Calculated properties

Q: What does BEEF-vdW give for monoclinic Mg2CdZnTe4 (space group Cm)?
A: The isotropic aggregate V_P is 3.421 km/s, the transverse acoustic velocity v_T in polycrystalline form is 1.738 km/s and the Debye temperature from elastic constants is 178.5 K.

Task: estimate the r²SCAN result for rutile-type iridium oxide (+1.5% uniaxial strain along [001]).
Answer: (ρλ)_c 15.55 10⁻¹⁶ Ω m², strain energy per atom 3.984 meV atom⁻¹ and applied uniaxial stress (σ > 0 for tension) 8.045 GPa

Q: What does r2SCAN+rVV10 give for Ga3PO7 (space group R3m)?
A: The average volume per atom is 11.0 Å^3/atom.
Experiment gives Ga3PO7 (R3m) a volume of 11.06 Å³/atom (293 K, diffraction).

Task: estimate the PET-MAD-S 1.6 (machine-learned potential) result for In3Al2P4As (space group R3m) (remark: without LO-TO splitting).
Answer: top zone-centre optical mode 444 cm-1

Task: estimate the HSE06 result for rhombohedral In4GaP2Sb3 (space group R3m) (+2.4% biaxial strain in the (0001) plane, other dimensions held).
Answer: calculated VBM–CBM gap 0.00 eV

Task: estimate the rVV10 result for hexagonal SnCdSeTe (space group P6_3mc).
Answer: electron effective mass m* 0.20 m_e

Task: estimate the PBEsol+DMFT result for Zr3Ni (space group P4/mmm).
Answer: highest long-lived on-site d-electron moment in the paramagnetic (PM) phase 0.074 μB, max. d-shell μ_inst 1.035 μB and ratio of the quasiparticle effective mass to the band mass 1.080

Q: What does LDA give for cubic ordered Mg0.75Cd0.25Te (space group P-43m)?
A: The calculated VBM–CBM gap is 1.64 eV.
In experiments on Mg0.75Cd0.25Te (alloy, F-43m), the band gap is 2.8 eV (film).

Task: estimate the LDA result for Ti3InN (space group Pm-3m).
Answer: mean density of states in a window of roughly ±0.4 eV centred on E_F 1.107 states/eV per atom

Q: What does r²SCAN give for orthorhombic In4AlP4As (space group Imm2) (+3% biaxial strain in the (010) plane)?
A: The average volume per atom is 26.2 Å^3/atom.

Q: What does r2SCAN+rVV10 give for hexagonal CuZn2Ge (space group P6_3/mmc)?
A: The mean density of states in a window of roughly ±0.2 eV centred on E_F is 0.311 states/eV per atom.

Task: estimate the PBE0 result for tetragonal Rb2Cd2F4BrCl (space group I4mm) (at 2 GPa).
Answer: calculated VBM–CBM gap 5.09 eV